DFT results

[r2SCAN meta-GGA] MgTiRuPt (F-43m), (210) surface: vacuum work function = 3.9 eV
[r2SCAN meta-GGA] tetragonal Sn4Zn3CdN8 (P-4): computed electronic band gap = 0.3 eV
[r2SCAN meta-GGA] orthorhombic Si3O3N2 (Cmc2_1), (221)-oriented surface (remark: may be polar): surface energy per unit area = 2.4 J/m2
[HSE06 hybrid DFT] triclinic Al12Gd12O35 (P1): computed electronic band gap = 2.9 eV
[r2SCAN meta-GGA] Al3AsS3 (Cmc21): shear modulus μ = 31 GPa, modulus of elasticity = 76 GPa
[r2SCAN meta-GGA] tetragonal NiTaB2 (I4_1/amd): incompressibility = 308 GPa
[r2SCAN meta-GGA] breithauptite (nickel monoantimonide): incompressibility = 125 GPa
[DFT-LDA] monoclinic Zn24S23 (Pm): crystal density = 4.41 g/cm^3
[HSE06 hybrid DFT] monoclinic Mg2Li10O7 (C2/m): net spin moment = 0.0 Bohr magnetons per atom
[r2SCAN+rVV10] rhombohedral Sn2BaAs2 (R-3m), (0001)-oriented surface: E_vac − E_VBM = 4.1 eV
[r2SCAN+rVV10] trigonal Sr3Li2GeTe2 (P-3m1), neutral missing tellurium atom, Te-rich: defect formation energy = 4.5 eV
[HSEsol] tetragonal Th2N2Te (I4/mmm): computed electronic band gap = 2.3 eV
[DFT (PBEsol)] Hf3Sn2C2 (P-3m1): ΔH_f = -0.8 eV atom⁻¹
[r2SCAN meta-GGA] tetragonal Sn2ZnBeAs4 (I-4): E_b (hydrogenic donor) = 4.5 meV, effective Bohr radius of a hydrogenic donor = 110.5 Å, static relative permittivity ε_r screening a point charge = 14.4
[r2SCAN meta-GGA] orthorhombic OsVB4 (Pmma), (011)-oriented surface: surface energy per unit area = 2.9 J/m2
[r2SCAN meta-GGA] rhombohedral In7ScO12 (R-3): computed electronic band gap = 2.1 eV
[r2SCAN+rVV10] tetragonal MgCuLiSiSe4 (I-4): V/N = 22 Å3/atom
[HSE06 hybrid DFT] orthorhombic dicalcium manganate (Pbam) (remark: the magnetic order is undecided): maximum atomic magnetic moment μ_max = 2.68 μB, μ_0M_s = 0.00 T, energy change from FM to the most stable non-FM ordering = -1 meV per magnetic atom; vs measured: Ca2MnO4 (K2NiF4 type): ordered moment 2 μB (for Mn, neutron diffraction)
[r2SCAN meta-GGA] orthorhombic Ga2RuCoY2 (Pmc2_1): incompressibility = 97 GPa
[HSE06 hybrid DFT] kotoite (trimagnesium diborate): V/N = 9 Å3/atom; vs measured: volume 9.29 Å³/atom (diffraction)
[the RPA on two polymorphs (on r2SCAN's orbitals)] monoclinic VLiF6 (P2_1): RPA energy relative to the other polymorph = 26 meV per atom
[r2SCAN meta-GGA] orthorhombic AlHf3Si2 (Cmcm): ΔH_f = -0.7 eV atom⁻¹
[r2SCAN+rVV10] orthorhombic MnClF (Pmmn): incompressibility = 28 GPa
[DFT (PBEsol)] orthorhombic In3RhTe (Pnma), (100)-oriented surface (remark: perhaps lowered by a distortion): surface energy per unit area = 0.5 J/m2
[r2SCAN meta-GGA] orthorhombic thulium hafnate (Ama2): V/N = 13 Å3/atom
[r2SCAN meta-GGA] triclinic ZnCuBa3Li3Ge2SiS12 (P1), phosphorus-for-sulfur substitution: acceptor emission bandwidth at RT = 0.37 eV
[HSE06 hybrid DFT] trigonal Cu2BaGeS4 (P3_121): computed electronic band gap = 2.4 eV; vs measured: band gap 2.49 eV (UV-vis diffuse reflectance)
[HSE06 hybrid DFT] cubic dicesium oxide (Fd-3m): computed electronic band gap = 2.2 eV; vs measured: Cs2O (R-3m): band gap 2.0 eV (approximate)
[G0W0 with spin-orbit coupling] triclinic RuTi16Mg15O48 (P1): computed electronic band gap = 2.2 eV
[r2SCAN meta-GGA] SrAg2O4 (P42/mmc): net spin moment = 0.0 Bohr magnetons per atom
[r2SCAN meta-GGA] monoclinic sodium zirconium oxide (C2/c): net spin moment = 0.0 Bohr magnetons per atom
[r2SCAN meta-GGA] orthorhombic Sn3Tl5La2 (Cmmm): V/N = 29 Å3/atom